Simulation summary

According to GGA-PBEsol, InAu$_{2}$Sb in P4/mmm, No. 123 has a volume of 22 Å³ per atom.
At the r2SCAN+SOC level, AlMo$_{2}$Ti$_{3}$ in P4/mmm, No. 123 (at a pressure of 12 GPa) shows a volume of 15 Å³ per atom.
According to GGA-PBEsol, Ca2MnRh3 in R-3m has a volume of 17 Å³ per atom.
According to r²SCAN, CuPbO$_{2}$ in Cmmm, No. 65 has a volume of 14 Å³ per atom.
According to SCAN+rVV10, SnH$_{4}$ in I$\bar{4}$3m, No. 217 has a volume of 16 Å³ per atom.
According to PET-OMAD-S (machine-learned potential), InRu$_{4}$Zr$_{5}$ in P4/mmm, No. 123 (uniaxial strain ε = -2.4% along [100]) has a volume of 18 Å³ per atom.
According to PET-OMAD-S (machine-learned potential), baddeleyite-type TiO$_{2}$ has a volume of 10 Å³ per atom. When it is measured, the volume is 8.68 Å³/atom (diffraction).
At the rigid-ion Morse (force field) level, Sc2GeO5 in C2/c (+1% uniaxial strain along [010]) shows a volume of 13 Å³ per atom. Experiment gives unstrained Sc2GeO5 (C2/c) a volume of 12.69 Å³/atom (diffraction).